Computed values

According to r²SCAN, Ag₄AuGa₃O₃₂S₈ [P1̄, triclinic] has a magnetic moment of 0.0 μB per atom. At the r²SCAN level, BInPd₈ [P3m1, trigonal] shows a G-modulus of 49 GPa and a Young's modulus (Y) of 135 GPa. According to r²SCAN, Ca3N2 [P-3m1] has a bulk modulus K of 69 GPa. According to r²SCAN, InO₅Sr₄(130) [I4, tetragonal] has a r2SCAN molecular adsorption energy of H₂ of -0.10 eV. According to r2SCAN+rVV10, Br₃ScTb [Pbam, orthorhombic] has a G-modulus of 15 GPa and a Young's modulus (Y) of 36 GPa. At the r2SCAN+rVV10 level, the (0001) surface of CdCl2 [R-3m] shows an E_vac − E_CBM (semilocal DFT) of 4.13 eV and an ionisation energy I at the semilocal level of 8.24 eV. According to r²SCAN, In₃Ni₄O₁₂Sn [R3, rhombohedral] has a ρ of 6.91 g cm⁻³, a signed distance to the hull of all other phases (positive above) of 65 meV per atom and a cohesion energy of 4.60 eV/atom. At the r²SCAN level, Ga₂HfIr₅ [I4/mmm, tetragonal] shows a signed distance to the hull of all other phases (positive above) of 12 meV per atom and a DOS at E_F of 0.35 per eV per atom. According to r²SCAN, PaPt₃ [P6₃/mmc, hexagonal] has a G-modulus of 62 GPa and a Young's modulus (Y) of 169 GPa. At the rev-vdW-DF2 level, Ba₂HfS₂Se₂ [I4/mmm, tetragonal] shows a magnetic moment of 0.0 μB per atom. At the r²SCAN level, AlIr₂V [Fm3̄m, cubic] shows a ρ of 13.85 g cm⁻³, a signed distance to the hull of all other phases (positive above) of 118 meV per atom, a cohesion energy of 6.32 eV/atom and a DOS at E_F of 0.53 per eV per atom. At the r²SCAN level, KMnO₄Y [Pbcm, orthorhombic] shows a bulk modulus K of 103 GPa. At the r²SCAN level, Ba₇O₃₂Ru₈ [P4̄, tetragonal] (remark: the magnetic order is undecided) shows a magnetic moment of 0.0 μB per atom. According to r²SCAN, AsGeTa [P4/nmm, tetragonal] has an average volume per atom of 17 Å3/atom. According to r2SCAN+rVV10, Ge₁₀LiMoSe₄Te₈ [P3m1, trigonal] has a ρ of 5.92 g cm⁻³. At the r²SCAN level, Mg₂N₃Pa [C2/m, monoclinic] shows a bulk modulus K of 147 GPa. According to r2SCAN+rVV10, Nb₂S₄SeSn [P1̄, triclinic] has a bulk modulus K of 43 GPa. According to HSE06, OsPPo [P2₁/c, monoclinic] has a theoretical bandgap of 1.2 eV. According to r²SCAN, Rb3Nd3SeS5 [P63] has a bulk modulus K of 40 GPa. At the r²SCAN level, IrPd₂Ti₂(112) [I4/mmm, tetragonal] shows an E_vac − E_F of 4.0 eV. At the r2SCAN+rVV10 level, MgO₆Sb₂ [P321, trigonal] shows an average volume per atom of 11 Å3/atom. Experiment gives MgO6Sb2 (P42/mnm) a volume of 10.97 Å³/atom (diffraction). At the r2SCAN+U level, KCa3CeV3O13 [P-1] shows a formation energy from the elements of -3.0 eV/atom. According to HSEsol, Ge₈O₄₇SeTi₁₆ [P1, triclinic] has a formation energy from the elements of -2.6 eV/atom. According to learned potential, on a structure that it relaxed and DFT didn't, LaMo₆Te₈(101̄1) [R3̄, rhombohedral] (slab: large) has a carbon adsorption energy predicted by a machine-learning interatomic potential on a structure optimised by the potential rather than by DFT of 4.86 eV, an oxygen adsorption energy predicted by a machine-learning interatomic potential on a structure optimised by the potential rather than by DFT of 0.81 eV and a carbon adsorption energy minus oxygen adsorption energy from a machine-learning force field (MLFF), on an MLFF-optimised structure not optimised by DFT of 4.04 eV.